Computed values

When HfTiTe6 in P1 is calculated with rVV10, the enthalpy of formation is -0.49 eV per atom. We ran N12 on Zr_{Nb} in TaNb2W4Mo in Pmmm, no. 47 (1 in 8) (remark: doubtful: it includes the strain energy of another functional's geometry) and found that its substitutional energy is 0.65 eV. When WRh2Cu in I4/mmm, no. 139 is calculated with WC, the DOS within ~0.2 eV of E_F is 0.453 states/eV per atom and the ⟨v_F⟩ is 5.511 10⁵ m/s. We ran HSEsol on a nanosheet of InSiTe3 and found that its IP is 5.72 eV. When V_{Fe}^{0} in HfFe4Al in F-43m, no. 216 (24-atom cell) is calculated with DFT (PBEsol), the DOS within ~0.4 eV of E_F is 0.906 states/eV per atom, the spin polarization around the Fermi energy is -4.51 %, the net μ_spin per cell is 20.07 μ_B and the maximum atom-resolved spin moment is 1.600 μ_B. We ran PET-OMat-S (machine-learned potential) on MnNbO4(100) surface in I-4m2, no. 119 (7.8 Å film) and found that its E_surf is 0.36 J/m². When La6GeSe5(010) surface in C2/m, no. 12 (12.8 Å film) is calculated with HISS, the calculated E_gap is 0.00 eV. When Zn_{Ni} in MnPdNiAu in I-4m2, no. 119 (1 in 8) is calculated with MACE-MPA-0 (machine-learned potential), the substitutional energy is -0.77 eV. We ran optB88-vdW on MgRh3Zn2O8 in R-3m, no. 166 and found that its DOS within ~0.4 eV of E_F is 0.498 states/eV per atom. When the (10-10) surface of Sc3Pt4In in R-3m (6.6 Å film) is calculated with DFT (PBEsol), the DOS within ~0.2 eV of E_F is 0.573 states/eV per atom. When CaPd4P2(001) surface in P4_2/mnm, no. 136 (9.2 Å film) is calculated with rev-vdW-DF2 (remark: doubtful: it includes the strain energy of another functional's geometry), the E_surf is 1.44 J/m². When Nb_{W} in ordered W0.5Mo0.5Pd2 in P4/mmm, no. 123 (1 in 9) is calculated with r2SCAN+SOC, the DOS within ~0.4 eV of E_F is 0.715 states/eV per atom. When Sr_{i}^{0} in Sr2AuGa4Ge3 in P-4m2, no. 115 (40-atom cell, from the pure elements) is calculated with vdW-DF2 (remark: doubtful: it includes the strain energy of another functional's geometry), the E_form is 3.20 eV. We ran PBEsol+DMFT on Zn_{Mn} in L21 MnCo2Al (1 in 8) and found that its long-time d-shell moment in the paramagnet (maximum over sites) is 3.249 μ_B and its max. d-shell μ_inst is 3.471 μ_B. We ran r2SCAN meta-GGA on YCuAs2 in I4/mmm, no. 139 and found that its enthalpy of formation is -0.93 eV per atom. When Sc5SiS4 in I4/m, no. 87 is calculated with HSE06 hybrid DFT, the DOS within ~0.4 eV of E_F is 0.339 states/eV per atom. When Pb_{Al} in ordered Sc0.2In0.4Al0.4N in Imm2, no. 44 (1 in 10) is calculated with HSE06 hybrid DFT, the substitutional energy is 5.75 eV. When Mo_{Ti} in TiCu2Al4 in R3m, no. 160 (1 in 4) is calculated with PET-OMAD-S (machine-learned potential), the substitutional energy is 0.08 eV. When Ca4AlSn3(101) surface in I4/mcm, no. 140 (13.3 Å film) is calculated with r2SCAN meta-GGA, the average nearest-neighbour interatomic distance is 3.015 Å, the z_max − z_min of the slab's atomic positions is 11.91 Å and the smallest interatomic separation is 2.652 Å. When Zr6MnSn2 in P-62m, no. 189 is calculated with DFT-LDA, the enthalpy of formation is -0.42 eV per atom. We ran DFT (PBEsol) on copper silver sulfide(100) surface in Pnma, no. 62 (15.9 Å film) and found that its calculated smallest direct gap is 0.353 eV. Measurements on bulk AgCuS (room-temperature orthorhombic (beta), Cmc21) find a band gap of 0.9 eV (optical diffuse reflectance). We ran HISS on Sc5S2(110) surface in C2/c, no. 15 (11.0 Å film) and found that its E_vac − E_F is 3.23 eV. When a nanosheet of CuTeSeCl in P2_1/c, no. 14 (2 layers) is calculated with rVV10, the cleaving energy is 0.42 J/m². When the (101) surface of PtCuGa4 in P4/mmm (10.1 Å film) is calculated with DFT (PBEsol), the E_vac − E_F is 4.31 eV. We ran r2SCAN+rVV10 on the (010) surface of MgLa2Co2 in Immm (5.7 Å film) and found that its E_surf is 0.98 J/m². When Cu_{Cr} in L12 CrPt3 in Pm-3m, no. 221 (1 in 8) is calculated with DFT (PBEsol), the DOS within ~0.4 eV of E_F is 1.085 states/eV per atom, the spin polarization around the Fermi energy is 53.98 % and the maximum atom-resolved spin moment is 2.664 μ_B. We ran HSE06 hybrid DFT on TiNb3Si2 in Fmm2, no. 42 (remark: doubtful: it includes the strain energy of another functional's geometry) and found that its enthalpy of mixing ΔH_mix from the I4/mcm end members Ti2Si and Nb2Si is -13.63 meV/atom. When W_{Sc} (site 2 of 2) in Sc6As5Te in C2/m, no. 12 (1 in 18) is calculated with DFT (PBEsol), the substitutional energy is 4.36 eV. When V_{S}^{0} (site 3 of 7) in NbW3S7Se in P3m1, no. 156 (36-atom cell) is calculated with GFN1-xTB (tight binding), the DOS within ~0.4 eV of E_F is 0.316 states/eV per atom. When Sc3IrRh2Sn3(10-10) surface in P-62m, no. 189 (19.2 Å film) is calculated with DFT-LDA (remark: doubtful: it includes the strain energy of another functional's geometry), the E_surf is 1.73 J/m². We ran r2SCAN meta-GGA on Ta3MoW2Al2 in I4mm, no. 107 and found that its transverse elastic wave velocity in the polycrystal is 2.490 km s⁻¹ and its θ_D from elastic constants is 326.5 K. When ScRh2Si2(100) surface in I4/mmm, no. 139 (3.9 Å film) is calculated with r2SCAN meta-GGA, the DOS within ~0.2 eV of E_F is 0.681 states/eV per atom.